DFT results

Sr<sub>2</sub>HfPbO<sub>6</sub> (space group P4/mmm, no. 123), at 6 GPa by HSE06@PBE -> theoretical E<sub>g</sub>^dir 4.162 eV
WSTe, freestanding sheet by r²SCAN (remark: doubtful) -> electron affinity χ 4.48 eV
Mn3ZnN (space group Pm-3m) by BLYP (remark: not the ground state) -> net magnetization 1.75 μB/atom
VFeP (space group F-43m) by AM05 (remark: without LO-TO splitting) -> highest Γ-point phonon frequency 379 cm⁻¹
PbSi<sub>7</sub> (space group Pm, no. 6) by MACE-MPA-0 (machine-learned potential) -> atomic volume 22.5 Å^3/atom
Cu<sub>2</sub>Cd<sub>3</sub>P<sub>10</sub> (space group R3m, no. 160), +1% [1-100] uniaxial strain by GGA-PBEsol -> lattice constant a 7.435 Å, lattice constant c 17.93 Å, mass density 4.523 g cm⁻³, average nearest-neighbor distance ⟨d<sub>NN</sub>⟩ 2.276 Å, shortest center-to-vertex distance in the P coordination polyhedron 2.184 Å, distance from P to its farthest first-shell neighbor 2.312 Å
RuBi<sub>2</sub> (space group Pnnm, no. 58) by GGA-PBEsol -> DOS near E<sub>F</sub> (about ±0.2 eV) 0.248 states/eV per atom, polycrystalline shear modulus in the Voigt-Reuss-Hill approximation 59.14 GPa, Young's modulus (Voigt–Reuss–Hill average) 149.7 GPa, VRH Poisson's ratio 0.266, polycrystalline longitudinal sound velocity 3.894 km/s, isotropic aggregate V<sub>S</sub> 2.200 km/s
Zn3P2 (space group Pn-3m) by r²SCAN -> atomic volume 18.0 Å^3/atom [measured: Zn3P2 (P42/nmc): volume 18.59 Å³/atom (diffraction)]
Al2PAs (space group P3m1), +2.4% shear strain between [0001] and [1-100] by HSE -> theoretical band gap E<sub>g</sub> 2.32 eV
ScGe2SbS5 (space group P3m1) by RPBE -> theoretical E<sub>g</sub>^dir 0.862 eV
ordered CoGe<sub>0.25</sub>Si<sub>0.75</sub> (space group Pm, no. 6) by LAK -> DOS near E<sub>F</sub> (about ±0.2 eV) 0.252 states/eV per atom, spin polarization around the Fermi energy 4.39 %, largest atomic spin magnetic moment 0.754 μ_B
ordered Cd<sub>0.25</sub>Mg<sub>0.75</sub>S<sub>0.5</sub>Se<sub>0.5</sub> (space group Cmm2, no. 35), (001) in-plane biaxial strain of +1.5% by GGA-PBEsol -> distance from Se to its farthest first-shell neighbor 2.622 Å, strain along the (001) plane normal -2.260 %
Li<sub>2</sub>W<sub>2</sub>O<sub>7</sub> (lithium ditungstate) (space group P-1, no. 2), (001) in-plane biaxial strain of +2% by GLLB-SC (remark: doubtful) -> directionally averaged hole effective mass (harmonic mean) 5.074 m_e
In<sub>5</sub>GaSe<sub>6</sub>, freestanding sheet by GGA-PBEsol -> conduction-band effective mass 0.17 m_e
ordered In<sub>0.2</sub>Ga<sub>0.8</sub>P (space group R3m, no. 160) by SCAN (remark: doubtful: the result may have an error that comes from the set-up or the analysis) -> conduction-band effective mass 0.15 m_e
Sb, sheet, +1% biaxial strain in its plane by LDA (remark: doubtful) -> workfunction 4.01 eV